First-principles data

Within MACE-MPA-0 (machine-learned potential), Li2Mn2CoO8 (C2/m, no. 12) (biaxially strained by +1% in the (001) plane) is found to have an average volume per atom of 10.6 Å³ per atom.
ReMoS6 (P4/mmm, no. 123) (at a pressure of 4 GPa) was studied in PET-OMat-S (machine-learned potential), where its average volume per atom equals 24.3 Å³ per atom.
CsRb (P4/mmm, no. 123) (biaxially strained by +3% in the (100) plane) was studied in PW91, where its average volume per atom equals 107.2 Å³ per atom.
Within PBE, AlN (F-43m) is found to have an average volume per atom of 10.7 Å³ per atom. When AlN (P63mc) is measured, the volume is 10.43 Å³/atom (diffraction).